DFT results

compound, symmetry, functional, remark, volume [Å³/atom], experimental value
AsPSiZn, R3m, SevenNet-l3i5 (machine-learned potential), -, 21.3, -
B2NP, P3m1, PET-OMAD-S (machine-learned potential), -, 8.7, -
Ge2PbSe4Sn, P4/mmm, DFT-r2SCAN, -, 25.6, -
TaNbW2S7O, Cm, DFT-PBEsol, -, 18.0, -
BaPtSi3, I4mm, SevenNet-l3i5 (machine-learned potential), -, 20.1, -
CCr2NNb2, P4mm, DFT-PBEsol, -, 11.1, -
Cu2LaNi3, P6/mmm, PET-OMat-S (machine-learned potential), -, 14.7, -
3R-MoSSe, R3m, r²SCAN+D3(BJ), -, 19.1, -
BiF3, Pnma, PET-MAD-S 1.6 (machine-learned potential), doubtful: it relaxed to a cell whose proportions differ from the given one's by over 8%, 13.8, "BiF3 (Fm-3m): volume 12.10 Å³/atom (295 K, diffraction)"
V2SeS, Pmmn, SevenNet-0 (machine-learned potential), -, 15.3, -
CuAl2-type FeZr2, -, DFT-r2SCAN, -, 18.6, volume 19.01 Å³/atom (diffraction)
c-silicon, -, DFT-PBE, -, 20.4, volume 20.02 Å³/atom (diffraction)
MgGeAs2, I-42d, PET-OMat-S (machine-learned potential), -, 25.6, -
high cristobalite (silica), -, rigid-ion Morse (force field), -, 17.0, volume 15.04 Å³/atom (diffraction)
LaNi2As2, P4/nmm, MACE-MPA-0 (machine-learned potential), -, 17.3, -
BaHfO6SrTi, P4/nmm, DFT-PBEsol, -, 13.2, -
BaO6PbTi2, R3m, DFT-PBEsol, -, 12.5, -
AsPSnZn, Cc, r²SCAN+rVV10, -, 23.6, -
InO4ScZn, R3m, DFT-PBEsol, -, 12.5, -
W3Mo, Cmmm, DFT-PBEsol, -, 15.6, -
TiVGe4, F222, DFT-r2SCAN, -, 15.1, -
BiNbO8Si2, I-4m2, MACE-MPA-0+D3(BJ) (machine-learned potential), -, 11.8, -
GaIn4P2Sb3, Imm2, DFT-PBEsol, -, 29.3, -
C3Fe8SnTi4, Pm-3m, DFT-r2SCAN, -, 10.6, -